Computed values

GGA-PBEsol gives Ca2FeTaO6 (space group P4/mmm) (remark: doubtful) a V/N of 11.7 Å³ per atom.

r²SCAN predicts that CdSe2 (space group Fm-3m) has a V/N of 24.7 Å³ per atom.

rev-vdW-DF2 predicts that MnGeSe4 (space group P2/m) (AFM, alternating (100) planes) has a V/N of 21.6 Å³ per atom.

EAM (force field) predicts that Ta4Co7Ag (space group R-3m) has a V/N of 13.7 Å³ per atom.

In the lab, IF5 (C2/c) shows a volume of 15.91 Å³/atom (diffraction). HSE06+D3 gives IF5 (space group Cmc21) a V/N of 17.0 Å³ per atom.

PET-OMat-S (machine-learned potential) gives Mg2ZrGeN4 (space group P2/m) a V/N of 10.8 Å³ per atom.

r2SCAN+rVV10 gives Cu2CrSe4 (space group P-42m) a V/N of 22.3 Å³ per atom.

r²SCAN gives A15 V3Co ((110) biaxial strain, ε = +2%) a V/N of 12.6 Å³ per atom.

PET-MAD-S 1.6 (machine-learned potential) gives Ti3Mo (space group I4/mmm) a V/N of 16.5 Å³ per atom.

In the lab, unstrained HgS (F-43m) shows a volume of 25.05 Å³/atom (diffraction). WC predicts that beta-HgS (space group F-43m) (-3.6% uniaxial strain along [111]) has a V/N of 25.3 Å³ per atom.

Stillinger-Weber (force field) predicts that CdZn5Se4Te2 (space group P31m) ((0001) biaxial strain, ε = -1.6%) has a V/N of 25.0 Å³ per atom.

GGA-PBEsol gives Au5In (space group P-62m) a V/N of 17.7 Å³ per atom.

GGA-PBEsol gives MnGaAl3 (space group Imma) ((001) biaxial strain, ε = +1.5%) a V/N of 15.5 Å³ per atom.

GGA-PBEsol gives CrNi3Te4 (space group R3m) (120° spin spiral) a V/N of 22.0 Å³ per atom.

r²SCAN gives Y3Sc2InN6 (space group Pmm2) a V/N of 13.3 Å³ per atom.

r²SCAN gives La2RhPt3Sn4 (space group P-4m2) (external pressure of 2 GPa) a V/N of 22.2 Å³ per atom.

In experiments on MoNi3 (Pmmn), the volume is 11.90 Å³/atom (diffraction). EAM (force field) gives MoNi3 (space group P63/mmc) a V/N of 11.9 Å³ per atom.

PET-MAD-S 1.6 (machine-learned potential) predicts that PtMoO4 (space group Pnc2) has a V/N of 11.4 Å³ per atom.

SevenNet-l3i5 (machine-learned potential) gives La2Zr2S7 (space group Fd-3m) a V/N of 25.2 Å³ per atom.

GGA-PBEsol predicts that full-Heusler ZrCo2Ga ((001) biaxial strain, ε = -2%) has a V/N of 13.1 Å³ per atom.

r²SCAN gives Ga5N3O3 (space group Pmm2) a V/N of 12.4 Å³ per atom.

HSE12 gives AlB2 (space group P6/mmm) (-1% [1-100] uniaxial strain) a V/N of 8.3 Å³ per atom.

GGA-PBEsol gives MnCo3Pt2Ni2 (space group P-4m2) (external pressure of 4 GPa) a V/N of 11.8 Å³ per atom.

r²SCAN gives Pd2Ni (space group I4/mmm) (spin polarisation off) a V/N of 13.5 Å³ per atom.